Calculated properties

vdW-DF-C09 run on HfZr2VS8 (P3m1) finished: net moment = 0.08 μB per atom
PBEsol run on V₃Sb₂Se₃ (P-62m, hexagonal), constrained to the V₃As₂Se₃ lattice finished: net moment = 0.38 μB per atom
PBEsol run on Ni₃FeB₄ (Cm, monoclinic), +0.75% shear, axes [010] and [001] finished: net moment = 0.05 μB per atom
PBE run on MnCrB₈ (P2/m, monoclinic) finished: net moment = 0.07 μB per atom
WC run on Ni₃Pt (R-3m, rhombohedral) finished: net moment = 0.60 μB per atom [experiment: Ni0.75Pt0.25 (alloy): saturation moment per atom = 0.44 μB]
r²SCAN run on Fe3Co4Pt (I4/mmm) finished: net moment = 1.99 μB per atom
LDA run on MnPtAgGe (F-43m) finished: net moment = 0.98 μB per atom
AM05 run on MnFeNi2 (Pmmm), +1% biaxial strain in the (001) plane finished: net moment = 0.00 μB per atom
TPSS run on Co₆TaTi (P4/mmm, tetragonal), under biaxial strain of +4.5% in the (100) plane finished: net moment = 0.57 μB per atom
PBEsol run on VTi₂HfO₈ (P-4m2, tetragonal) finished: net moment = 0.08 μB per atom
PBE run on spinel Co₃O₄, under biaxial strain of -3% in the (001) plane finished: net moment = 0.00 μB per atom
rVV10 run on FePS₃ (C2/m, monoclinic), under biaxial strain of +0.75% in the (001) plane finished: net moment = 0.79 μB per atom
PBEsol run on Co₁₁Rh (Pmm2, orthorhombic), under 20 GPa finished: net moment = 1.41 μB per atom
optB86b-vdW run on PtFe₂ (R32, rhombohedral) finished: net moment = 1.87 μB per atom
PBE run on MnCoSr₂O₅ (P4/mmm, tetragonal), -1.2% [001] uniaxial strain finished: net moment = 0.63 μB per atom
PBE run on NiAs-type CrSb, under 15 GPa finished: net moment = 1.30 μB per atom
PBE+U run on Ga₄Fe₃YO₁₂ (C2, monoclinic) finished: net moment = 0.25 μB per atom
PBEsol run on HfNb2VO8 (Cmmm), +0.8% uniaxial strain along [001] finished: net moment = 0.23 μB per atom
BLYP run on BaFe2HfO6 (P4/mmm) finished: net moment = 0.51 μB per atom
PBE run on IrRuNb₂O₈ (Cmmm, orthorhombic), +3% strain along the [010] axis, no transverse cell relaxation finished: net moment = 0.09 μB per atom
r²SCAN run on Cs2MoHgF6 (Fm-3m) finished: net moment = 0.20 μB per atom
PBEsol run on Al₅NiCo₄ (P4/m, tetragonal) finished: net moment = 0.00 μB per atom
PBEsol run on NiPtCoRu (P4mm, tetragonal) (remark: doubtful) finished: net moment = 0.28 μB per atom
RPBE run on Ba2FeNbO6 (I4/mmm) finished: net moment = 0.50 μB per atom
PBEsol run on Y2Ti2O3S3 (P-4m2), at 2.5 GPa finished: net moment = 0.08 μB per atom
vdW-DF-cx run on ZrV (Cmmm) (remark: not the ground state) finished: net moment = 0.39 μB per atom
PBEsol run on Fe₂ZnSr₃O₆ (P4/mmm, tetragonal) finished: net moment = 0.54 μB per atom
PBE run on FeCoPdNi (Pmmm), +3% uniaxial strain along [010], other dimensions held finished: net moment = 1.42 μB per atom [experiment: unstrained FeCoPdNi (alloy, Fm-3m): saturation moment per atom = 1.453 μB (50 K, isothermal magnetization)]
r²SCAN run on Ni₃Ti₅Li₄O₁₆ (Cm, monoclinic) finished: net moment = 0.14 μB per atom
PBE+U run on ZnLu₂EuO₅ (I4/mcm, tetragonal) finished: net moment = 0.78 μB per atom
PBE run on Zn₂MnLa (P4/mmm, tetragonal), under biaxial strain of -2.25% in the (001) plane finished: net moment = 0.82 μB per atom
PBE run on hcp Tm, -3% [11-20] uniaxial strain finished: net moment = 1.14 μB per atom [experiment: unstrained Tm (P63/mmc): saturation moment per atom = 7.14 μB (extrapolated to 0 K)]